Computed values

Ba2CuO3 [Immm], +1% uniaxial strain along [001]
functional: r2SCAN+rVV10
DOS within ~0.2 eV of EF: 0.114 states/eV per atom
strain energy per atom: 0.679 meV per atom
σ (uniaxial, tension positive): 1.292 GPa

NbRu7 [Fmm2]
functional: WC
DOS within ~0.2 eV of EF: 0.881 states/eV per atom

Nb4Mo3Pt [Pmmm], biaxial ε∥ = +4.5%, (001) plane
functional: HSEsol
DOS within ~0.2 eV of EF: 0.528 states/eV per atom
strain energy per atom: 69.77 meV per atom
mean in-plane stress σ∥ (positive = tensile): 13.97 GPa

In2Al2N3As [Pm], -1% biaxial strain in the (001) plane
functional: DFT-r2SCAN
DOS within ~0.2 eV of EF: 0.110 states/eV per atom
strain energy per atom: 2.213 meV per atom
mean in-plane stress σ∥ (positive = tensile): -2.357 GPa

Ti2NbAl2 [Amm2], lattice parameters set to Ti2VAl2 values
functional: r2SCAN+rVV10
DOS within ~0.2 eV of EF: 0.790 states/eV per atom

Nb6RuSn [Pm-3]
functional: HSEsol
DOS within ~0.2 eV of EF: 0.530 states/eV per atom

Mo2AlRh [Cmmm], lattice parameters set to Mo2IrRh values
functional: LDA (VWN)
DOS within ~0.2 eV of EF: 0.802 states/eV per atom
mean Fermi speed: 3.579 10⁵ m/s

MoTi2SiC4 [P3m1]
functional: DFT-HSE06
DOS within ~0.2 eV of EF: 0.280 states/eV per atom

TaIrCu [Cmcm]
functional: DFT-r2SCAN
DOS within ~0.2 eV of EF: 0.352 states/eV per atom

VAu3 [Pm-3m]
functional: DFT-PBEsol
DOS within ~0.2 eV of EF: 0.902 states/eV per atom
mean Fermi speed: 2.869 10⁵ m/s
electron spin polarization in an energy window around EF: 41.60 %
Hill-averaged shear modulus GH: 23.80 GPa
aggregate Young's modulus Y (VRH): 68.05 GPa
elastic constant C11: 175.4 GPa

La2CoNiO6 [R-3]
functional: AM05
DOS within ~0.2 eV of EF: 0.649 states/eV per atom
electron spin polarization in an energy window around EF: -57.52 %
largest local magnetic moment (spin contribution): 0.966 Bohr magnetons

BaCaCu2P2 [P-3m1]
functional: DFT-PBEsol
DOS within ~0.2 eV of EF: 0.212 states/eV per atom
Hill-averaged shear modulus GH: 45.53 GPa
aggregate Young's modulus Y (VRH): 113.3 GPa
elastic constant C11: 154.8 GPa
elastic constant C12: 36.66 GPa
elastic constant C13: 50.04 GPa

Ti3VC3N [Amm2]
functional: AM05
DOS within ~0.2 eV of EF: 0.359 states/eV per atom

Au2Ga2S3Se [R3m]
functional: rVV10
DOS within ~0.2 eV of EF: 0.345 states/eV per atom

LaNi2P2 [I4/mmm], biaxial ε∥ = +2%, (001) plane
functional: v2-sregTM
DOS within ~0.2 eV of EF: 0.401 states/eV per atom

Ti3Se2S4 [C2/m], under an applied pressure of 1 GPa
functional: DFT-r2SCAN
DOS within ~0.2 eV of EF: 0.130 states/eV per atom

Ti5Mo3 [Im-3m]
functional: r2SCAN+rVV10
DOS within ~0.2 eV of EF: 1.530 states/eV per atom

NbWIrCu [Pmm2]
functional: DFT-HSE06
DOS within ~0.2 eV of EF: 0.478 states/eV per atom
mean Fermi speed: 5.323 10⁵ m/s

Ta2RuAl [Immm]
functional: MS2
DOS within ~0.2 eV of EF: 0.655 states/eV per atom
mean Fermi speed: 4.002 10⁵ m/s

TiRu3Al2 [Cmmm]
functional: DFT (LDA)
DOS within ~0.2 eV of EF: 0.743 states/eV per atom

Cu [R-3m]
functional: vdW-DF-cx
DOS within ~0.2 eV of EF: 0.290 states/eV per atom
mean Fermi speed: 10.57 10⁵ m/s
structural energy difference ΔE relative to the fcc phase: 5.28 meV per atom

CaZrIr2Al [I-4m2]
functional: DFT-PBEsol
DOS within ~0.2 eV of EF: 0.502 states/eV per atom
Hill-averaged shear modulus GH: 34.30 GPa
aggregate Young's modulus Y (VRH): 94.46 GPa
elastic constant C11: 149.2 GPa
elastic constant C12: 107.6 GPa
elastic constant C13: 109.4 GPa

Nb4WC2N3 [P-6m2]
functional: HSEsol
DOS within ~0.2 eV of EF: 0.290 states/eV per atom

ZrPtPd2 [P4/mmm]
functional: DFT-r2SCAN
remark: doubtful: the average over energy may be far from the value at the Fermi level itself, and can even change the other way
DOS within ~0.2 eV of EF: 0.267 states/eV per atom
mean Fermi speed: 3.063 10⁵ m/s

Ti2Ni [I4/mmm]
functional: DFT (LDA)
DOS within ~0.2 eV of EF: 0.746 states/eV per atom
mean Fermi speed: 3.382 10⁵ m/s

Au5Cu [P4/mmm]
functional: r2SCAN+rVV10
DOS within ~0.2 eV of EF: 0.255 states/eV per atom

WTiS2Se2 [P-6m2], lattice parameters set to WNbS2Se2 values
functional: optB88-vdW
DOS within ~0.2 eV of EF: 0.189 states/eV per atom

LaCuGe [P-6m2]
functional: DFT-r2SCAN
DOS within ~0.2 eV of EF: 0.551 states/eV per atom
mean Fermi speed: 2.495 10⁵ m/s
direction-averaged Drude plasma frequency: 2.423 eV
unscreened plasma energy in the basal plane: 2.684 eV
c-axis Drude plasma frequency: 1.790 eV
direction-averaged resistivity scaling figure of merit (ρ0λ): 33.30 10⁻¹⁶ Ω m²

BaSrCu2Zn2 [P-3m1]
functional: DFT-PBEsol
remark: doubtful
DOS within ~0.2 eV of EF: 0.602 states/eV per atom

LaRh2B2N [I4/mmm]
functional: BLYP
DOS within ~0.2 eV of EF: 0.169 states/eV per atom

γ′-Ni3Al, biaxial ε∥ = +2.4%, (110) plane
functional: r2SCAN+SOC
DOS within ~0.2 eV of EF: 0.610 states/eV per atom
largest local magnetic moment (spin contribution): 0.337 Bohr magnetons
maximum absolute local orbital moment: 0.021 Bohr magnetons
experimental value: unstrained Ni3Al (cubic Cu3Au type (L1_2), Pm-3m): ordered moment 0.075 μB (for Ni, magnetisation)

WN [Pm-3m]
functional: SCAN
DOS within ~0.2 eV of EF: 0.249 states/eV per atom